Calculated properties

| compound | space group | case | functional | remark | result | experiment |
|---|---|---|---|---|---|---|
| ytterbium manganese antimonide YbMn2Sb2 | P-3m1 | - | PBEsol | - | largest spin moment on one atom 3.545 μB | ordered moment 3.6 μB (trigonal CaAl2Si2-type, for Mn, neutron diffraction) |
| thallium manganese tin sulfide Tl2MnSnS4 | I-42m | - | r2SCANh | - | largest spin moment on one atom 4.476 μB | - |
| rubidium chromium hydride Rb2CrH5 | P4/mmm | - | r2SCAN+SOC | not the ground state | largest spin moment on one atom 3.001 μB; largest orbital moment on one atom, in size 0.014 μB | - |
| nickel tin oxide Ni2SnO4 | Fd-3m | - | LDA | not the ground state | largest spin moment on one atom 1.536 μB | - |
| Ba2V2Se2OF2 | I4/mmm | - | r2SCAN+D3(BJ) | not the ground state | largest spin moment on one atom 2.346 μB | - |
| Rb2VCl3F | Immm | +2.4% [001] uniaxial strain, lateral dimensions fixed | PBE0-1/3 | not the ground state | largest spin moment on one atom 2.697 μB | - |
| nickel chromium fluoride NiCrF6 | R-3 | - | r2SCAN+rVV10 | - | largest spin moment on one atom 1.823 μB | - |
| CrO2 (chromium dioxide) | Fm-3m | in the WO2 lattice | GAM | - | largest spin moment on one atom 2.949 μB | - |
| sodium cerium sulfide NaCeS2 | R-3m | in the NaCeSe2 lattice | MVS | - | largest spin moment on one atom 1.110 μB | - |
| nickel(II) orthosilicate spinel | - | (110) plane strained biaxially by +1.6%, remaining dimensions unchanged | Hartree-Fock | - | largest spin moment on one atom 1.909 μB; energy relative to the unstrained cell 7.712 meV/atom; mean in-plane stress, positive in tension 7.820 GPa | Ni2SiO4 (Pnma): ordered moment 2.08 μB (for Ni, the larger of two sites' moments, at 2 K, by neutron diffraction, on a powder) |
| PrGaSe2 | Pm | - | r2SCAN | - | largest spin moment on one atom 1.919 μB | - |
| Hf3V2CN4 | P3m1 | in the Nb3V2CN4 lattice | PBEsol | doubtful | largest spin moment on one atom 0.126 μB | - |